Calculated properties

## BaReN$_{3}$ [Cmcm]
HSE06 results
calculated band gap: 0.00 eV

## BaSnTe$_{2}$ [R$\bar{3}$m]
HSEsol results
calculated band gap: 1.71 eV

## VZn$_{3}$ [Pm$\bar{3}$m]
HSEsol results
calculated band gap: 0.00 eV

## Pb$_{4}$Cd$_{2}$Se$_{5}$Te [P$\bar{3}$m1], biaxially strained by +1.5% in the (0001) plane
r2SCAN+SOC results
calculated band gap: 0.28 eV

## Mn2CoGe [F-43m], -2% biaxial strain in the (001) plane
PBEsol results
calculated band gap: 0.00 eV

## LiY$_{4}$Zn$_{2}$Al [R$\bar{3}$m]
HISS results
calculated band gap: 0.00 eV

## In$_{2}$SSe$_{2}$ [Imm2]
r2SCAN+D4 results
calculated band gap: 1.21 eV

## CdAl$_{4}$As$_{4}$S [R3m], biaxially strained by +0.75% in the (0001) plane
PBEsol results
calculated band gap: 1.43 eV

## D03 triiron aluminide, +2% biaxial strain in (001), no Poisson relaxation
SCAN results
calculated band gap: 0.00 eV
lab value: unstrained Fe3Al (Fm-3m): band gap = 0 eV (metallic, no gap)

## MoGeAs [P4/nmm]
rSCAN results
calculated band gap: 0.00 eV

## NbGaF$_{6}$ [P312], biaxially strained by +1.6% in the (0001) plane
HSE06 results
calculated band gap: 4.20 eV

## Ca$_{4}$Bi$_{6}$O$_{13}$ [Amm2], at a pressure of 5 GPa
DD-r2SCANH results
calculated band gap: 3.51 eV
lab value: Ca4Bi6O13 (Amm2) at ambient pressure: band gap = 2.82 eV (powder, diffuse reflectance)

## Fr$_{2}$CsK$_{3}$I$_{6}$ [C2/m]
HSE06 results
calculated band gap: 4.66 eV

## TiSnS$_{2}$Se$_{2}$ [Pm], at a pressure of 2 GPa
HSE06+D3(BJ) results
calculated band gap: 0.00 eV

## wurtzite zinc telluride, biaxially strained by +2.4% in the (10$\bar{1}$0) plane
DD-r2SCANH results
calculated band gap: 2.23 eV
lab value: ZnTe (P63mc): band gap = 2.3 eV (nanostructure, micro-photoluminescence of single nanowires at room temperature)

## PbAl$_{4}$Sb$_{4}$S [R3m]
r2SCAN results
calculated band gap: 0.78 eV